Simulation summary

Compound & Symmetry & System & Method & Remark & Ionisation energy [eV] & measured \\
\hline
NaSbSSe & R3m, No. 160 & (11$\bar{2}$0)-oriented surface, 10.2 Å slab & DFT (r2SCAN) & - & 4.85 & - \\
BSb & F-43m & (110) surface, 3.7 Å film & RPBE & - & 4.80 & - \\
W$_{2}$MoS$_{3}$Se$_{3}$ & Cm, No. 8 & sheet, thickness of 2 layers & DFT (LDA) & doubtful & 5.59 & - \\
c-BP & - & (110)-oriented surface, 14.4 Å slab & PBE+D3(BJ) & - & 5.48 & - \\
BaSnS2 & - & (010) film, about 12 Å thick, with Sr for the outermost Ba & r2SCAN+rVV10 & - & 4.20 & - \\
InSbSeTe$_{2}$ & - & sheet & BLYP & doubtful & 5.55 & - \\
V2MoO8 & Cm & sheet, 1 layer & DFT (LDA) & doubtful & 8.44 & - \\
ZrSn$_{2}$S$_{6}$ & C2/m, No. 12 & sheet, thickness of 2 layers & r2SCAN+D3(BJ) & - & 6.94 & - \\
3R-InSe & - & sheet, thickness of 2 layers & HSE06@PBE & - & 5.99 & - \\
SiGe & Pmma, No. 51 & (001)-oriented surface, H-terminated 11.0 Å slab & DFT (LDA) & - & 4.84 & - \\
BiSbSTe2 & Pm & (010) surface, 14.7 Å film & DFT-PBEsol & - & 4.87 & - \\
Si$_{2}$N$_{2}$O & - & (110) film, ca. 9 Å thick, outermost nitrogen exchanged for phosphorus & HSE06@PBE & - & 6.41 & - \\
Hf$_{4}$ZrSe$_{10}$ & C2/m, No. 12 & sheet, thickness of 2 layers & HSE06@PBE & - & 5.99 & - \\
RbO & Immm, No. 71 & (100)-oriented surface, 8.3 Å slab & DFT (r2SCAN) & - & 2.00 & - \\
ZB InP & - & (110)-oriented surface, 6.2 Å slab & DFT (r2SCAN) & - & 5.39 & ionisation energy 5.69 eV ((110) face, photoelectric threshold) \\
ScZnAlO4 & R3m & (11-20) surface, 4.9 Å film & DFT-PBEsol & - & 5.87 & - \\
YZnAsO & P4/nmm, No. 129 & (100)-oriented surface, 7.9 Å slab & DFT-PBE & - & 3.63 & - \\
In$_{2}$SeS & Cm, No. 8 & sheet, 1-layer slab & PBE+D3(BJ) & doubtful & 6.18 & - \\
anhydrite (CaSO4) & Cmcm & (100) surface, 10.5 Å film & DFT (r2SCAN) & - & 7.75 & - \\
MgV$_{2}$O$_{6}$ & C2/m, No. 12 & (010)-oriented surface, 6.9 Å slab & DFT-PBEsol & - & 7.59 & - \\
NaLiNb$_{2}$Br$_{12}$ & Pc, No. 7 & sheet, 1-layer slab & DFT-PBE & - & 6.69 & - \\
GaAlP2 & Pmn21 & (100) surface, 3.8 Å film & rSCAN & - & 6.20 & - \\
HfO2 & P42/nmc & (100) surface, 7.1 Å film & DFT (r2SCAN) & - & 6.04 & - \\
Ge$_{3}$C & P3m1, No. 156 & (11$\bar{2}$0)-oriented surface, 7.1 Å slab & DFT-PBE & - & 4.35 & - \\